| formula | symmetry | observed | functional | remark | result |
|---|---|---|---|---|---|
| hexagonal Fe2Ge | P-62m, #189 | - | r2SCAN meta-GGA | - | largest site-resolved magnetic moment 2.65 Bohr magnetons; magnetic polarization J 1.38 T; unsigned degree of spin polarisation at EF 54 %; E(lowest non-FM order) − E(FM) 12 meV per magnetic atom |
| orthorhombic Cu2NaO2 | Pnma, #62 | ordered moment = 0.56 μB (orthorhombic, powder, for Cu, neutron diffraction) | r2SCAN+rVV10 | - | largest site-resolved magnetic moment 0.60 Bohr magnetons; magnetic polarization J 0.00 T; E(lowest non-FM order) − E(FM) -5 meV per magnetic atom |
| Al2Fe3Si3O12 garnet | - | - | r2SCAN+U | the magnetic order is undecided | largest site-resolved magnetic moment 3.56 Bohr magnetons; magnetic polarization J 0.00 T; E(lowest non-FM order) − E(FM) -2 meV per magnetic atom |
| tetragonal Fe4Mn3 | I4/mmm, #139 | - | r2SCAN meta-GGA | the magnetic order is undecided | largest site-resolved magnetic moment 3.50 Bohr magnetons; magnetic polarization J 0.50 T; unsigned degree of spin polarisation at EF 3 %; E(lowest non-FM order) − E(FM) -91 meV per magnetic atom |
| monoclinic GaMnCuS3 | Cm, #8 | - | r2SCAN meta-GGA | - | largest site-resolved magnetic moment 4.11 Bohr magnetons; magnetic polarization J 0.00 T; E(lowest non-FM order) − E(FM) -65 meV per magnetic atom |
| monoclinic CrLiP2O7 | C2, #5 | - | r2SCAN+U | - | largest site-resolved magnetic moment 2.43 Bohr magnetons; magnetic polarization J 0.00 T; E(lowest non-FM order) − E(FM) -1 meV per magnetic atom |
| orthorhombic Sr6FeC2N7 | P2_12_12, #18 | - | r2SCAN meta-GGA | - | largest site-resolved magnetic moment 2.45 Bohr magnetons; magnetic polarization J 0.00 T; E(lowest non-FM order) − E(FM) -49 meV per magnetic atom |
| YZrFe4 | F-43m | - | r2SCAN meta-GGA | - | largest site-resolved magnetic moment 2.56 Bohr magnetons; magnetic polarization J 0.86 T; unsigned degree of spin polarisation at EF 16 % |
| triclinic Cr6O11 | P-1, #2 | - | r2SCAN+U | - | largest site-resolved magnetic moment 2.17 Bohr magnetons; magnetic polarization J 1.00 T; unsigned degree of spin polarisation at EF 100 %; E(lowest non-FM order) − E(FM) 21 meV per magnetic atom |
| monoclinic Fe2Bi5O12 | C2/m, #12 | - | r2SCAN meta-GGA | - | largest site-resolved magnetic moment 3.42 Bohr magnetons; magnetic polarization J 0.00 T; unsigned degree of spin polarisation at EF 0.00 %; E(lowest non-FM order) − E(FM) -15 meV per magnetic atom |
| triclinic Mn3CrP4O16 | P-1, #2 | - | r2SCAN+U | - | largest site-resolved magnetic moment 3.33 Bohr magnetons; magnetic polarization J 0.66 T; E(lowest non-FM order) − E(FM) 1 meV per magnetic atom |
| CaCe2ThN4 | Cmmm | - | r2SCAN meta-GGA | the magnetic order is undecided | largest site-resolved magnetic moment 0.71 Bohr magnetons; magnetic polarization J 0.15 T; unsigned degree of spin polarisation at EF 77 %; E(lowest non-FM order) − E(FM) 0.0 meV per magnetic atom |
| kotoite-type Mn3B2O6 | - | - | r2SCAN+U | the magnetic order is undecided | largest site-resolved magnetic moment 4.25 Bohr magnetons; magnetic polarization J 0.00 T; E(lowest non-FM order) − E(FM) -21 meV per magnetic atom |
| triclinic SnAgF6 | P-1, #2 | - | GGA-PBEsol | - | largest site-resolved magnetic moment 0.56 Bohr magnetons; magnetic polarization J 0.00 T; E(lowest non-FM order) − E(FM) -5 meV per magnetic atom |
| In3CrO6 | R-3 | - | r2SCAN+U | the magnetic order is undecided | largest site-resolved magnetic moment 2.48 Bohr magnetons; magnetic polarization J 0.00 T; E(lowest non-FM order) − E(FM) -2 meV per magnetic atom |
| FeCrTeO6 | P42nm | - | r2SCAN meta-GGA | - | largest site-resolved magnetic moment 3.90 Bohr magnetons; magnetic polarization J 0.24 T; E(lowest non-FM order) − E(FM) -75 meV per magnetic atom |
| orthorhombic MoSn2O6 | Cmmm, #65 | - | HSE06 hybrid DFT | - | largest site-resolved magnetic moment 1.07 Bohr magnetons; magnetic polarization J 0.00 T; E(lowest non-FM order) − E(FM) -32 meV per magnetic atom |
| HfTi2 | P6/mmm | - | r2SCAN meta-GGA | - | largest site-resolved magnetic moment 0.71 Bohr magnetons; magnetic polarization J 0.00 T; unsigned degree of spin polarisation at EF 0.00 %; E(lowest non-FM order) − E(FM) -15 meV per magnetic atom |
| tetragonal Mn9Zn3O16 | P-4m2, #115 | - | r2SCAN meta-GGA | the magnetic order is undecided | largest site-resolved magnetic moment 3.91 Bohr magnetons; magnetic polarization J 0.19 T; E(lowest non-FM order) − E(FM) -73 meV per magnetic atom |
| tetragonal Pd3CoSc4 | P4/mmm, #123 | - | r2SCAN meta-GGA | - | largest site-resolved magnetic moment 1.47 Bohr magnetons; magnetic polarization J 0.00 T; unsigned degree of spin polarisation at EF 0.00 %; E(lowest non-FM order) − E(FM) -30 meV per magnetic atom |
| monoclinic VMg5O6 | C2/m, #12 | - | r2SCAN meta-GGA | - | largest site-resolved magnetic moment 2.21 Bohr magnetons; magnetic polarization J 0.00 T; E(lowest non-FM order) − E(FM) -5 meV per magnetic atom |
| ScZr2In | P4/mmm | - | r2SCAN+rVV10 | - | largest site-resolved magnetic moment 0.38 Bohr magnetons; magnetic polarization J 0.00 T; unsigned degree of spin polarisation at EF 0.00 %; E(lowest non-FM order) − E(FM) -9 meV per magnetic atom |
| tetragonal NbTiCrO6 | P4_2nm, #102 | - | r2SCAN+U | - | largest site-resolved magnetic moment 2.41 Bohr magnetons; magnetic polarization J 0.00 T; E(lowest non-FM order) − E(FM) -4 meV per magnetic atom |
| L21 AlTiFe2 | - | AlTiFe2 (phase not stated): saturation moment per atom = 0.0275 μB (4.2 K) | r2SCAN meta-GGA | - | largest site-resolved magnetic moment 1.88 Bohr magnetons; magnetic polarization J 0.27 T; unsigned degree of spin polarisation at EF 67 %; E(lowest non-FM order) − E(FM) 64 meV per magnetic atom |